As measured, LiInTe2 (I-42d) has a band gap of 1.46 eV (chalcopyrite). Calculations on chalcopyrite LiInTe2 [I-42d] with r2SCAN+rVV10 yield a calculated least direct gap of 1.90 eV.
Experiment gives BaHfN2 (P4/nmm) a smallest direct gap of 2.18 eV (298 K, diffuse reflectance) and a band gap of 2.17 eV (polycrystal, optical absorption edge). With DFT-HSE06, we obtain for BaHfN2 [P4/nmm] a calculated least direct gap of 2.36 eV, a calculated band gap with spin-orbit coupling of 2.25 eV, a density of 7.99 g/cm³ and an energy above competing phases of -114 meV/atom.
Experimentally, ZrGeTe4 (Cmc21) has an optical gap of 0.5 eV (roughly, an indirect gap, at room temperature, from a Tauc plot, on bulk flakes). With DFT-HSE06, we obtain for ZrGeTe4 [Cmc2_1] a calculated least direct gap of 0.86 eV and a calculated band gap with spin-orbit coupling of 0.63 eV.
With r2SCAN+U, we obtain for Ba2VO4 [I4/mmm] a calculated least direct gap of 1.26 eV.
Calculations on ordered KTe0.5Se1.5 [P2_1/c] with DFT-HSE06 yield a calculated least direct gap of 2.62 eV.
With HSE06+D3, we obtain for CuGa3As2Se2 [P-4m2] a calculated least direct gap of 1.16 eV, a calculated band gap with spin-orbit coupling of 1.08 eV, a density of 5.57 g/cm³ and an energy above competing phases of 12 meV/atom.
Calculations on Ba7Al16SnO32 [P3] with r2SCAN0 yield a calculated least direct gap of 6.25 eV, a density of 4.10 g/cm³ and an energy above competing phases of 25 meV/atom.
When CaPtF6 (R-3) is measured, the density is 4.86 g/cm³ (LiSbF6 type, powder). With r2SCAN0, we obtain for CaPtF6 [R-3] a calculated least direct gap of 6.32 eV, a density of 4.86 g/cm³ and an energy above competing phases of -115 meV/atom.
Measurements on Ba2BiNbO6 (double perovskite, R-3) find a smallest direct gap of 3.24 eV (film, UV-vis transmission and reflection). Calculations on Ba2BiNbO6 [R-3] with DFT-HSE06 yield a calculated least direct gap of 3.14 eV.
With r2SCAN+U+rVV10, we obtain for MgAl2O4 spinel [Fd-3m] a calculated least direct gap of 6.19 eV.
Calculations on MgSbO2Cl [P21/m] with DFT-HSE06 yield a calculated least direct gap of 4.74 eV.
With DFT-HSE06, we obtain for Rb3AuSn4 [Pmmn] a calculated least direct gap of 1.21 eV and a calculated band gap with spin-orbit coupling of 0.95 eV.